Calculated properties

GW (G₀W₀@HSE06) gives tetragonal Cs2BaSrTe2F2 (space group P4mm) a calculated band-gap energy of 2.74 eV. DFT-PBEsol predicts that orthorhombic Fe2CoNi5 (space group Pmmm) ([001] axis strained uniaxially by +2.4%) has a calculated band-gap energy of 0.00 eV. DFT-HSE06 predicts that MoSn2S2Se4 (space group P3m1) (at 3 GPa) has a calculated band-gap energy of 0.00 eV. DFT-HSE06 gives trigonal B4Al2PSb5 (space group P3m1) a calculated band-gap energy of 0.00 eV. rev-vdW-DF2 predicts that triclinic P4SeO7 (space group P-1) (external pressure of 2 GPa) has a calculated band-gap energy of 3.00 eV. PBEsol+SOC predicts that hexagonal Mg2LaSmCu4 (space group P-6m2) ([0001] axis strained uniaxially by -0.5%) has a calculated band-gap energy of 0.00 eV. SCAN gives In3Al2P3Sb2 (space group Imm2) (+1% uniaxial strain along [100]) a calculated band-gap energy of 0.69 eV. DFT-HSE06 gives LiCd2AlSe4 (space group I-4) a calculated band-gap energy of 2.64 eV. HSEsol gives TaVO4 (space group Pmc21) (remark: doubtful) a calculated band-gap energy of 2.56 eV. mTASK predicts that Zr3TeS5 (space group P31m) has a calculated band-gap energy of 1.44 eV. DFT-HSE06 predicts that orthorhombic Sc2TaNbO8 (space group Pnc2) (+1.2% (001) biaxial strain) has a calculated band-gap energy of 4.43 eV. r²SCAN-L gives WTiCrC3 (space group P-6m2) (P-6m2 order with 14% unlike pairs) a calculated band-gap energy of 0.00 eV. DFT-r2SCAN predicts that monoclinic gallium antimonate (space group C2/m) has a calculated band-gap energy of 2.10 eV. DFT-r2SCAN gives monoclinic InAuAs2 (space group C2/m) (+1.6% (001) biaxial strain, out-of-plane dimension fixed) a calculated band-gap energy of 0.00 eV. HSE06+D3 gives triclinic C8H6O4S2W (space group P-1) a calculated band-gap energy of 2.65 eV. r²SCAN-L gives monoclinic TiMn2S6 (space group C2/m) (external pressure of 4 GPa) a calculated band-gap energy of 0.00 eV. SCAN+rVV10 predicts that monoclinic CCl3F3Si (space group C2/m) has a calculated band-gap energy of 6.94 eV. WC gives Pb4SnSe2Te3 (space group Imm2) a calculated band-gap energy of 0.35 eV. rSCAN predicts that Zr4NiGaN2 (space group P-6m2) has a calculated band-gap energy of 0.00 eV. DFT-HSE06 predicts that CsBrF6 (space group R-3m) has a calculated band-gap energy of 5.08 eV. DFT-HSE06 predicts that hexagonal YGaCO (space group P63mc) has a calculated band-gap energy of 2.50 eV. HISS gives Zr8Ir5RhNi2 (space group Cm) a calculated band-gap energy of 0.00 eV. r²SCAN+D3(BJ) predicts that Hf3ZrS8 (space group R-3m) has a calculated band-gap energy of 1.20 eV. PBE0 gives rhombohedral NaSbTe2 (space group R3m) a calculated band-gap energy of 1.54 eV. In the lab, NaSbTe2 (alloy, Fm-3m) shows a band gap of 0.47 eV.